r²SCAN+rVV10 gives BaRh₂Sb₂ (C2/c, #15) a r2SCAN full-QHA average linear CTE at 300 K of 10.9 10⁻⁶/K and an absolute ratio of negative- to positive-Grüneisen mode contributions to thermal expansion at 300 K, calculated with r²SCAN of 0.00 %. r2SCAN meta-GGA gives a Sr₃PbGa₂Ta₂O₁₂(101̄1) slab (R3̄, #148) (alternative slab cut) a γ_surf of 1.20 J m-2. r2SCAN meta-GGA predicts that SiN₂ (Pa3̄, #205) has a theoretical density of 4.26 g/cc, an energy above the convex hull of competing phases of 375 meV/atom and a cohesive energy per atom of 5.37 eV atom⁻¹. r2SCAN meta-GGA predicts that CaPa2CO4 (R-3m) has a high-frequency dielectric constant ε_∞ (r2SCAN) of 7.47. r²SCAN+rVV10 gives a Li₂HgCl₄(100) slab (Fd3̄m, #227) (remark: about 0.5 eV more on a face of like energy) a semilocal ionization energy of 7.63 eV and a semi-local DFT electron affinity (EA) of 4.76 eV. HSE06 hybrid DFT gives Lu₂ScAlO₆ (P2₁/c, #14) a total (electronic + ionic) dielectric constant of 19.1. HSE06+D3 predicts that chalcopyrite magnesium germanium diphosphide has a magnetic moment per atom of 0.00 μB/atom. r²SCANh predicts that Sb32O47Se (P1) has a ΔH_f of -1.34 eV atom⁻¹. r2SCAN meta-GGA gives Hf6Pd16Al7 (Fm-3m) a modulus of rigidity (G) of 65 GPa and a Young's modulus of 173 GPa. r2SCAN meta-GGA predicts that an Y₂CO(105) slab (I4₁/amd, #141) has a γ_surf of 1.37 J m-2. r²SCAN+U predicts that Ba7CuFe8As16O44 (P1) has a modulus of rigidity (G) of 33 GPa and a Young's modulus of 84 GPa. r²SCAN+rVV10 predicts that Zr₂TiTe₂ (I4/mmm, #139) has a compression modulus of 49 GPa. r2SCAN meta-GGA gives half-Heusler HfRuSb a volume of 20.7 Å3/atom. r2SCAN meta-GGA predicts that Ga₂Ti₄₉O₂₅ (P3m1, #156) has a mean surface energy of the equilibrium morphology of 0.51 J m-2, a proportion of the equilibrium particle surface occupied by the dominant facet type of 85 %, a particle flatness (Wulff model) of 10.72, a particle elongation (Gibbs–Wulff construction) of 1 and a Wadell sphericity of the Wulff polyhedron of 0.42. r²SCAN+rVV10 predicts that the (103) surface of Na6HgTe3 (I4/mmm) has a γ_surf of 0.27 J m-2. r2SCAN meta-GGA gives Co₃B₄ (Immm, #71) a largest local moment of 1.49 μ_B, a saturation magnetisation μ_0M_s of 0.14 T, an absolute spin polarisation at the Fermi level of 19 % and a ferromagnetic stabilization energy relative to the lowest competing magnetic order of -86 meV per magnetic atom. r²SCAN+rVV10 predicts that a Ba₇Ga₃(101̄1) slab (P6₃mc, #186) has a γ_surf of 0.46 J m-2. r²SCAN+rVV10 predicts that Hg₁₇Te₂ (Pm, #6) has a volume of 26.7 Å3/atom. r2SCAN meta-GGA gives a Ti₅NbC₆(131) slab (C2/m, #12) a γ_surf of 1.68 J m-2. r2SCAN meta-GGA gives Li₄HfTiO₆ (C2/c, #15) a ΔH_f of -2.94 eV atom⁻¹. HSE06 hybrid DFT gives HfTi2O6 (Pnma) a ΔH_f of -3.33 eV atom⁻¹. r2SCAN meta-GGA gives Zr₂Ta₄Ni₆Al (R3̄m, #166) a volume of 14.4 Å3/atom. HSE06 hybrid DFT predicts that Mg₂PdF₆ (P4₂/mnm, #136) has a calculated smallest direct gap of 4.25 eV. HSE06 hybrid DFT gives TiGe₃O₈ (P2₁/c, #14) a calculated smallest direct gap of 3.61 eV and a calculated band gap with SOC of 3.61 eV. In experiments on TlInSe2 (I4/mcm), the band gap is 1.18 eV (300 K, optical absorption edge). In experiments on TlInSe2 (TlSe type, I4/mcm), the smallest direct gap is 1.36 eV (single crystal, forbidden direct transition fit, optical absorption). HSE06 hybrid DFT predicts that thallium indium selenide (TlInSe₂) (R3̄m, #166) has a calculated smallest direct gap of 1.07 eV and a calculated band gap with SOC of 0.42 eV. r2SCAN meta-GGA predicts that Rb₂PbTe₂ (Ibam, #72) has a calculated band gap E_g of 1.75 eV. r2SCAN meta-GGA predicts that CuInHfS3 (Cmcm) (elements: metals) has a minimum anti-site pair energy of 1.89 eV. r2SCAN meta-GGA gives B3S4Br (P3121) a modulus of rigidity (G) of 1 GPa and a Young's modulus of 3 GPa. r2SCAN meta-GGA predicts that double perovskite Sr₂NdTaO₆ has a compression modulus of 141 GPa. HSE06 hybrid DFT predicts that RbKHfO₂(O₂) (P2₁/c, #14) has a calculated smallest direct gap of 5.46 eV and a calculated band gap with SOC of 5.44 eV. r2SCAN meta-GGA predicts that the (001) surface of NaSrBO3 (P21/c) has a γ_surf of 0.69 J m-2. HSE06 hybrid DFT predicts that Sr₂PbBi₂Si₃O₁₂ (P1̄, #2) has a calculated smallest direct gap of 4.07 eV.